Computed values

When ZrNiSi2 in P4/mmm is calculated with DFT (PBEsol), the density is 6.049 g/cm³, the mean distance to the nearest neighbour is 2.694 Å, the lattice constant a is 3.902 Å, the lattice constant c is 3.716 Å and the mean distance from the Zr site to its 12 nearest neighbours is 2.716 Å. When LiAlSn2O6 in R3 (+2.4% biaxial strain in the (0001) plane) is calculated with rigid-ion Morse (force field), the volume is 11 Å³/atom. We ran Stillinger-Weber (force field) on ordered Zn0.5Hg0.5Se0.5Te0.5 in Pmm2 and found that its volume is 28 Å³/atom. We ran PBE+U on Eu3Pd4As4 in Pmmm and found that its volume is 22 Å³/atom. We ran PET-OMat-S (machine-learned potential) on Co2Ni2Cu in R-3m ((0001)-plane biaxial strain: +3%) and found that its volume is 11 Å³/atom. We ran DFT (PBEsol) on a two-dimensional crystal of SnSb2S2Te2 (both in-plane lattice constants changed by +0.5%) (remark: doubtful) and found that its electron affinity is 4.2 eV. We ran DFT (PBEsol) on Ni4B3 in Pnma (+1.6% biaxial strain in the (010) plane) and found that its computed band gap is 0.0 eV. We ran SevenNet-0 (machine-learned potential) on Ag2Se in Cmcm (started as Pnma) and found that its elastic Debye temperature is 117.6 K. When Ag2Se (P212121) is measured, the Debye temperature is 141 K (298 K). When Ru2Cl3Br3 in Pm is calculated with r2SCAN+D3(BJ)-ATM (remark: doubtful: it includes the strain energy of another functional's geometry), the formation energy is -0.7 eV/atom. We ran SCAN on CSi13 in R3 and found that its volume is 18 Å³/atom. We ran DFT (PBEsol) on beta-Ga2O3 in C2/m and found that its volume is 11 Å³/atom. Experimentally, it has a volume of 10.44 Å³/atom (273 K, diffraction). When H4InNF4 in I4/mcm is calculated with DFT-LDA, the computed band gap is 4.0 eV. When tungsten trioxide in P1 (biaxially strained by -2.25% in the (001) plane, cell otherwise fixed) is calculated with BLYP (remark: doubtful), the mean electron effective mass is 3.93 m_e. When unstrained WO3 (P21/c) is measured, the electron mass is 0.9 m_e (298 K, approximate value). We ran DFT (PBE) on ordered Cd0.5Zn0.5Te in P-4m2 ((110)-plane biaxial strain: -2.4%) and found that its mean electron effective mass is 0.08 m_e. When AuCuAl4 in I422 (+2% uniaxial strain along [001]) is calculated with PW91, the computed band gap is 0.0 eV. We ran DFT (PBE) on zincblende magnesium telluride and found that its density is 3.654 g/cm³, its mean distance to the nearest neighbour is 2.820 Å, its lattice constant a is 6.512 Å and its mean distance from the Mg site to its 4 nearest neighbours is 2.820 Å. In experiments on it, a = 6.42 Å (zincblende). In experiments on MgTe (phase not stated), the density is 3.86 g/cm³. When IrCoAl4 in Cmmm is calculated with MACE-MPA-0 (machine-learned potential), the bulk modulus is 143 GPa. When white tin (tin) (-0.8% axial strain in the [110] direction) is calculated with GFN1-xTB (tight binding), the volume is 22 Å³/atom. Experiment gives unstrained Sn (I41/amd) a volume of 27.06 Å³/atom (298 K, diffraction). We ran DFT (PBEsol) on Cd2MnTe3 in Cm (+1% axial strain in the [010] direction) (remark: doubtful) and found that its hole mass (harmonic mean over directions) is 0.310 m_e. When ordered Cd0.5Hg0.5MnS2 in P3m1 (in the CdHgZn2S4 lattice) is calculated with DFT (PBEsol) (remark: doubtful), the density of states within about 0.2 eV of the Fermi level is 0.177 states/eV per atom and the spin polarisation near the Fermi level is -40.66 %. We ran RPBE on TiRu3Al6 in Amm2 (at 5 GPa) and found that its density of states within about 0.2 eV of the Fermi level is 0.400 states/eV per atom. We ran r2SCAN meta-GGA on zinc silicon nitride in P-6m2 (remark: doubtful: it includes the strain energy of another functional's geometry) and found that its formation energy is 0.4 eV/atom. We ran r2SCAN meta-GGA on ZnGa2GeO6 in P-6m2 (on the lattice of ZnIn2GeO6) and found that its mean distance to the nearest neighbour is 1.948 Å and its mean distance from the Ga site to its 6 nearest neighbours is 2.186 Å. When CrRe7Ge14 in Cm is calculated with DFT (PBE), the lattice constant a is 24.18 Å, the lattice constant b is 3.279 Å, the lattice constant c is 8.627 Å and the β of the conventional cell is 93.00 °. We ran DFT (PBE) on a two-dimensional crystal of tin selenide and found that its mean distance to the nearest neighbour is 2.721 Å, its height between the outermost atoms is 2.763 Å, its lattice constant a is 4.282 Å, its lattice constant b is 4.407 Å and its mean distance from the Sn site to its 3 nearest neighbours is 2.840 Å. We ran PET-OMat-S (machine-learned potential) on Al3PSb2 in P3m1 and found that its shear modulus (Hill average) is 29.90 GPa, its Young's modulus (Hill average) is 76.07 GPa, its elastic constant C11 is 96.84 GPa, its elastic constant C12 is 37.81 GPa, its elastic constant C13 is 28.88 GPa and its elastic constant C33 is 116.6 GPa. We ran PBE+U on KCoGe3O8 in C2 and found that its largest spin moment on one atom is 3.050 μB. We ran DFT (PBEsol) on SrMnTiSe4 in Imma ((001)-plane biaxial strain: +3%) and found that its lattice constant a is 7.927 Å, its lattice constant b is 8.146 Å, its lattice constant c is 11.16 Å, its density is 4.665 g/cm³, its mean distance to the nearest neighbour is 2.579 Å and its shortest distance from Ti to its first shell of neighbours is 2.534 Å. We ran optB88-vdW on B2Te5 in I4/m and found that its mean electron effective mass is 0.33 m_e. We ran r2SCAN meta-GGA on a two-dimensional crystal of ordered Sn0.5Ge0.5Sb2Se4 and found that its ionization energy is 5.2 eV. We ran TPSS on ordered TaSi0.5Ge0.5 in Pmmm (remark: doubtful: it includes the strain energy of another functional's geometry) and found that its formation energy is -0.2 eV/atom. We ran r2SCAN meta-GGA on bismuth ruthenate in Fd-3m ((110)-plane biaxial strain: -1%) and found that its volume is 12 Å³/atom.